Computed values

Cs3Bi2I6Cl3 (P-3m1) by r²SCANh => calculated bandgap 2.88 eV [experiment: band gap = 2.07 eV]
cubic CaZrO3 (Pm-3m) by DFT (PBE) => heat of formation -3.12 eV atom⁻¹ [experiment: CaZrO3 (Pnma): formation enthalpy = -1776 kJ/mol, or -3.682 eV/atom (powder, 298.15 K, hydrofluoric acid solution calorimetry)]
rock-salt KCl (Fm-3m) by HSE06+D3 => heat of formation -2.25 eV atom⁻¹ [experiment: formation enthalpy = -2.26 eV/atom (NaCl type)]
V2AlC MAX phase by DFT (PBEsol) => elastic stiffness constant C33 341 GPa, elastic stiffness constant C44 158 GPa, elastic stiffness constant C66 142 GPa
rock-salt MgS by vdW-DF2 => lattice constant a 5.301 angstrom [experiment: a = 5.2 Å (298 K, X-ray powder diffraction)]
famatinite-type Cu3SbSe4 by HSE06 hybrid DFT => calculated minimum direct band gap 0.28 eV [experiment: band gap = 0.31 eV]
chalcopyrite CuAlS2 by optB86b-vdW => atomic volume 18.5 A^3/atom [experiment: volume = 18.38 Å³/atom (diffraction)]
L12-ordered CoPt3 by r²SCANh => incompressibility 240 GPa
rock-salt BaSe by optB88-vdW => elastic stiffness constant C33 92.0 GPa, elastic stiffness constant C44 15.2 GPa, elastic stiffness constant C66 15.2 GPa
reedmergnerite (NaSi3BO8) by AM05 => incompressibility 66 GPa [experiment: bulk modulus = 68.7 GPa (triclinic feldspar, B ordered in T1o, high-pressure powder X-ray diffraction)]
rock-salt NaF (Fm-3m) by optB88-vdW => atomic volume 12.4 A^3/atom [experiment: volume = 12.44 Å³/atom (303 K, diffraction)]
inverse spinel CuFe2O4 (Imma) by r²SCAN0 => magnetic moment 0.14 μB/atom [experiment: CuFe2O4 (spinel): saturation moment per atom = 0.186 μB]
Ti2SnC MAX phase (P63/mmc) by r²SCANh => elastic stiffness constant C33 288 GPa, elastic stiffness constant C44 103 GPa, elastic stiffness constant C66 98.7 GPa
TlTaS3 (Pnma) by BEEF-vdW => lattice constant a 9.543 angstrom, lattice parameter b 3.543 angstrom, cell parameter along the c axis 14.755 angstrom [experiment: a = 9.228, b = 3.503, c = 14.209 Å (diffraction, on the paper's own axes)]
Fe2P (P-62m) by revPBE+D3 => elastic stiffness constant C33 340 GPa, elastic stiffness constant C44 133 GPa, elastic stiffness constant C66 112 GPa
diamond cubic Si (Fd-3m), on the r2SCAN structure by G0W0 from PBE => calculated bandgap 1.20 eV [experiment: band gap = 1.12 eV (adamantine, 300 K)]